Simulation summary

With PBEsol, we obtain for C₂NO₃Y₆ (#12) (at 4 GPa) a lowest optical phonon at the zone centre (negative if imaginary) of 149.3 cm⁻¹.

Calculations on NbCoMo4 (Cmmm) with PBEsol+DMFT yield a largest lasting moment of a d shell in the paramagnet of 0.888 μB, a largest instantaneous moment of a d shell of 1.764 μB and a mass enhancement of the quasiparticles of 1.775.

With PBEsol, we obtain for YCd2SbO6 (R3) (+1.5% shear strain between [0001] and [11-20]) an energy relative to the unstrained cell of 0.649 meV/atom and a shear stress of 1.061 GPa.

With r2SCAN, we obtain for chalcopyrite As₂CdSi (#122) (+4.5% shear strain between [110] and [001]) a lowest optical phonon at the zone centre (negative if imaginary) of 50.69 cm⁻¹.

Calculations on F₆MgZr (#12) with r2SCAN yield a mean distance to the nearest neighbour of 1.982 Å, a β of the conventional cell of 125.3 ° and a mean distance from the Zr site to its 6 nearest neighbours of 2.012 Å.

With PET-MAD-S 1.6 (machine-learned potential), we obtain for AlBaCu₂ (#166) (+2.25% uniaxial strain along [0001]) a lowest optical phonon at the zone centre (negative if imaginary) of 50.59 cm⁻¹.

Calculations on SSe₂TeZn₄ (#6) with r²SCAN+D4 yield a hole mass (harmonic mean over directions) of 0.313 m_e.

With r2SCAN, we obtain for In3Ir2Ag (P4/mmm) a density of 12.94 g/cm³, a mean distance to the nearest neighbour of 2.841 Å, a lattice constant a of 3.062 Å, a lattice constant c of 11.45 Å and a mean distance from the In site to its 14 nearest neighbours of 3.071 Å.

With MS-B86bl, we obtain for α-Ta (-1.5% biaxial strain in the (111) plane, other dimensions held) a resistivity times mean free path, ρλ (in the basal plane) of 4.020 10⁻¹⁶ Ω m², a resistivity times mean free path, ρλ (along c) of 3.969 10⁻¹⁶ Ω m², an energy relative to the unstrained cell of 11.47 meV/atom and a mean in-plane stress, positive in tension of -7.054 GPa.

With SCAN, we obtain for B2 CoGa (at 3 GPa) a density of states within about 0.2 eV of the Fermi level of 0.578 states/eV per atom and a mean Fermi velocity of 2.601 10⁵ m/s.

Calculations on AsBiOSr₄ (#107) with PBEsol yield a mean electron mass of 0.22 electron masses.

Calculations on AlB3P2As2 (P3m1) (+1% biaxial strain in the (0001) plane) with revTPSS yield a density of states within about 0.2 eV of the Fermi level of 0.117 states/eV per atom.

With r2SCAN, we obtain for CSi₃ (#187) (+1.5% biaxial strain in the (0001) plane) (remark: without LO-TO splitting) a top optical phonon of 752 cm⁻¹.

Calculations on Ge₃SiSn (#44) with PBEsol yield a transverse speed of sound in a polycrystal of 2.838 km/s and an elastic Debye temperature of 323.3 K.

With evGW0@r²SCAN, we obtain for As₂Ir (#14) (on the lattice of CoAs2) a calculated band gap of 1.5 eV. Experiment gives unstrained As2Ir (arsenopyrite type, P21/c) an optical gap of 1.0 eV (powder, 298 K, approximate value, diffuse reflectance).

Calculations on AlSb (#136) with PBEsol yield a volume of 31 Å³ per atom. Experimentally, AlSb (F-43m) has a volume of 28.86 Å³/atom (diffraction).

With HSE06, we obtain for LaRh₂Ti₂ (#69) a density of states within about 0.4 eV of the Fermi level of 0.729 states/eV per atom.

Calculations on Al₂LaSc (#225) with PET-OMAD-S (machine-learned potential) yield a volume of 22 Å³ per atom.

With HSE06, we obtain for CrB-type BNb (#63) (+4.5% biaxial strain in the (010) plane) a lowest optical phonon at the zone centre (negative if imaginary) of 180.7 cm⁻¹.

With vdW-DF-C09, we obtain for SrMg3O4 (Pm-3m) a volume of 12 Å³ per atom.

Calculations on BaF₆KLa (#143) with HSE06 yield a volume of 17 Å³ per atom.

Calculations on As₂SiZn (#33) with r2SCAN yield a calculated band gap of 1.3 eV. Measurements on As2SiZn (I-42d) find a band gap of 1.74 eV.

With LDA, we obtain for CsRbCd2P2 (P4mm) (-0.8% biaxial strain in the (001) plane) an energy relative to the unstrained cell of 0.804 meV/atom and a mean in-plane stress, positive in tension of -0.566 GPa.

With HSE06, we obtain for Br₆GaLuRb₂ (#148) (remark: doubtful) a hole mass (harmonic mean over directions) of 0.897 m_e.

With r2SCAN, we obtain for In2Al4AsP3Sb2 (C2) (remark: doubtful) a hole mass (harmonic mean over directions) of 0.330 m_e.

Calculations on In2AlNP2 (I-4m2) (on the lattice of In2AlNAs2) with WC yield a calculated band gap of 0.0 eV.

Calculations on BaNb₂O₈Ti (#164) (+3% uniaxial strain along [11-20]) with PBEsol yield a lowest optical phonon at the zone centre (negative if imaginary) of -45.59 cm⁻¹, a mean electronic relative permittivity of 4.222 and a long-wavelength refractive index (mean over directions) of 2.055.

With r2SCAN, we obtain for Ni₄W (#139) a lowest optical phonon at the zone centre (negative if imaginary) of 108.5 cm⁻¹.

With PBEsol, we obtain for FLiO₃Te (#12) a mean electron mass of 0.62 electron masses.

With TM, we obtain for SiTa (#109) a volume of 17 Å³ per atom.

Calculations on CsK₂Rb₃Te₄Tl₂ (#6) with r²SCAN+SOC yield a calculated band gap of 1.5 eV.

With HSE06+D3, we obtain for InS (#42) a volume of 27 Å³ per atom. Experiment gives InS (Pnnm) a volume of 23.29 Å³/atom (diffraction).